{"formula": "W2MoSi6", "sg": "C2/m", "xc": "LDA", "remark": "doubtful", "density of electronic states g(E) within roughly 0.2 eV on either side of the Fermi level [states/eV per atom]": 0.092}
{"formula": "PtFe", "sg": "Pm-3m", "xc": "PBEsol", "remark": "not the ground state", "net magnetization [μ_B/atom]": 1.71, "lab value": "PtFe (P4/mmm): net moment = 1.7 μB/atom"}
{"formula": "ordered Sn0.5Ge0.25Si0.25", "sg": "P-4m2", "case": "-1% biaxial strain in the (001) plane", "xc": "PBE+D3", "softest optical mode frequency at q = 0 (negative if unstable) [cm⁻¹]": 55.21}
{"formula": "ordered PbMgS1.75Se0.25", "sg": "Cm", "xc": "PET-OMat-S (machine-learned potential)", "softest optical mode frequency at q = 0 (negative if unstable) [cm⁻¹]": 31.19}
{"formula": "Fe-Co-Ni compound FeCoNi2", "sg": "Pmm2", "xc": "MACE-MPA-0 (machine-learned potential)", "Voigt–Reuss–Hill shear modulus [GPa]": 93.94, "Young's modulus E in the Hill approximation [GPa]": 242.7}
{"formula": "trigonal tellurium", "sg": "P3_221", "xc": "PET-MAD-S 1.6 (machine-learned potential)", "bulk modulus B [GPa]": 18, "lab value": "bulk modulus = 23.3 GPa (298 K)"}
{"formula": "half-Heusler ScPdSb", "case": "+1.5% biaxial strain in the (110) plane", "xc": "PBE", "elastic strain energy [meV/atom]": 5.147, "mean in-plane stress (negative in compression) [GPa]": 2.432}
{"formula": "chromium manganese telluride (CrMnTe2)", "sg": "P-3m1", "xc": "PBEsol", "crystallographic density D_x [g/cc]": 7.220, "⟨d_NN⟩ [Å]": 2.756, "a-axis length [Å]": 4.077, "c lattice constant [Å]": 5.786, "minimum pair distance r_min around Cr sites [Å]": 2.749}